First-principles data

According to PBEsol, BaTiO3 (Amm2) (+1.5% uniaxial strain along [010]) has a lattice constant a of 3.938 Å, a lattice constant b of 5.769 Å, a lattice constant c of 5.720 Å, a density of 5.959 g/cm³, a mean distance to the nearest neighbour of 2.062 Å and a shortest distance from O to its first shell of neighbours of 1.860 Å. Measurements on BaTiO3 (Amm2) find a = 3.99, b = 5.669, c = 5.682 Å (diffraction, on the paper's own axes). Measurements on unstrained BaTiO3 (phase not stated) find a density of 6.017 g/cm³ (annealed commercial powder, X-ray diffraction).
According to BLYP+D3, InAlO3 (R3c, rhombohedral) (+0.5% equibiaxial strain in (11-20)) has a mean electron mass of 0.30 m_e.
According to PBEsol, Mo2RuN3 (P-6m2, hexagonal) has a density of 9.361 g/cm³, a mean distance to the nearest neighbour of 2.118 Å, a lattice constant a of 2.833 Å, a lattice constant c of 8.551 Å and a mean distance from the Ru site to its 6 nearest neighbours of 2.292 Å.
At the r2SCAN level, CaSrFeBiO6 (F-43m, cubic) (at 4 GPa) shows a net moment of 0.33 μB/atom.
According to PBEsol, ZnSc2O4 spinel (remark: without LO-TO splitting) has a top optical phonon of 620 cm-1.
According to MACE-MPA-0 (machine-learned potential), rhombohedral BiAlO3 has a lowest optical phonon at the zone centre (negative if imaginary) of 72.61 cm⁻¹.
According to LDA (VWN), VSnSe4 (P-3m1) (+1.5% uniaxial strain along [11-20]) has a net moment of 0.18 μB/atom.
According to PET-MAD-S 1.6 (machine-learned potential), Li2BaSrCl6 (P4/mmm, tetragonal) has an energy of formation of -2.48 eV/atom.
At the r2SCAN level, Mo3CrN4 (P-6m2) (P3m1 order with 6% unlike pairs) shows a density of states within about 0.4 eV of the Fermi level of 0.546 states/eV per atom.
At the MACE-MPA-0 (machine-learned potential) level, HgBiO2 (P63/mmc, hexagonal) (at 3 GPa) shows a volume of 19.2 Å³/atom.
According to SevenNet-l3i5 (machine-learned potential), BaSr2O3 (P-3m1, trigonal) has a bulk modulus of 78 GPa.
At the PBE level, a freestanding sheet of NbSnS4 shows a lowest optical phonon at the zone centre (negative if imaginary) of -73.00 cm⁻¹.
At the PET-OMAD-S (machine-learned potential) level, elpasolite Cs2KGaF6 shows a bulk modulus of 37 GPa.
At the PBE level, BaMnS3 (P63/mmc, hexagonal) (spin-unpolarized) shows a lattice constant a of 6.648 Å, a lattice constant c of 5.572 Å, a density of 4.492 g/cm³ and a mean distance to the nearest neighbour of 2.505 Å.
At the PBE level, Fe2Pd3Ag3 (P4mm) shows a volume of 15.7 Å³/atom.
According to PBEsol, ErSbO4 (I-4m2, tetragonal) has a net moment of 0.50 μB/atom.